Computed values

formula & symmetry & system & theory & atomic volume [Å^3/atom] & observed \\
\hline
NaSn$_2$As$_2$ & R$\bar{3}$m & +1% biaxial strain in the (0001) plane & DFT (PBEsol) & 26 & unstrained NaSn2As2 (R-3m): volume 25.55 Å³/atom (diffraction) \\
ordered Ga$_{0.5}$Al$_{0.5}$N & P3m1 & P3m1 order with 50% unlike pairs & PET-OMAD-S+D3(BJ) (machine-learned potential) & 11 & - \\